Simulation summary

Crystal & Space group & System & Method & Remark & Result & experiment \\
\hline
Cd5ZnS2Te4 & Cm & +3% biaxial strain in the (001) plane & PBEsol & doubtful: two programs disagree under PBEsol & E(ε) − E(0) 12.46 meV per atom & - \\
La4Pt3Au & Pmm2 & - & PET-OMat-S (machine-learned potential) & without LO-TO splitting & highest Γ-point phonon frequency 123 cm⁻¹ & - \\
TaPt6Pb & Cmmm, orthorhombic & ordered P4/mmm structure & EAM (force field) & - & cell volume per atom 17.6 A^3/atom & - \\
Hg2SnGeSb3P & P1, triclinic & - & PET-MAD-S 1.6 (machine-learned potential) & without LO-TO splitting & highest Γ-point phonon frequency 322 cm⁻¹ & - \\
MgZrSc5Sn & Amm2 & - & r²SCAN & - & E_form -0.22 eV per atom & - \\
BaAg2SnSe4 & I-42m, tetragonal & - & PET-MAD-S 1.6 (machine-learned potential) & - & E_form -0.87 eV per atom & - \\
Pd2Cd & C2/m, monoclinic & - & optB86b-vdW & - & calculated E_gap 0.00 eV & - \\
CdBe4SSe4 & R3m, rhombohedral & - & HSE06 & - & density 4.456 g/cm3; nearest-neighbor distance averaged over all atoms 2.224 Å; lattice parameter a 3.708 Å; c-axis lattice parameter 46.62 Å; average Cd-site bond length (4 nearest neighbors) 2.568 Å & - \\
Ge3SiC6 & R3m & - & vdW-DF2 & - & cell volume per atom 12.2 A^3/atom & - \\
HfSiGe2O8 & C2/m, monoclinic & - & PBEsol & - & cell volume per atom 9.7 A^3/atom & - \\
vacancy-ordered double perovskite Cs2PtBr6 & Fm-3m & - & M06-HF & - & calculated smallest direct gap 7.249 eV & optical gap = 1.88 eV (powder) \\
MgHgS2 & C2/c, monoclinic & - & DSH & - & calculated E_gap 3.23 eV & - \\
Si & R-3m, rhombohedral & - & r²SCAN & - & density 3.366 g/cm3; nearest-neighbor distance averaged over all atoms 2.620 Å; lattice parameter a 2.620 Å; c-axis lattice parameter 20.98 Å; average Si-site bond length (12 nearest neighbors) 2.699 Å & Si (diamond cubic, Fd-3m): density = 2329 kg/m³ (298 K) \\
Ta5Nb4 & I4/mmm & +3% uniaxial strain along [001], other dimensions held & PET-MAD-S 1.6 (machine-learned potential) & - & E(ε) − E(0) 7.221 meV per atom; uniaxial stress (tension positive) 4.289 GPa & - \\
V3Zn & Pm-3m & spins ferromagnetic & PBEsol & - & cell volume per atom 13.1 A^3/atom & - \\
Fe2MnB2 & P4/mbm, tetragonal & - & SevenNet-0 (machine-learned potential) & doubtful: it relaxed to a cell whose proportions differ from the given one's by over 8% & E_form -0.34 eV per atom & - \\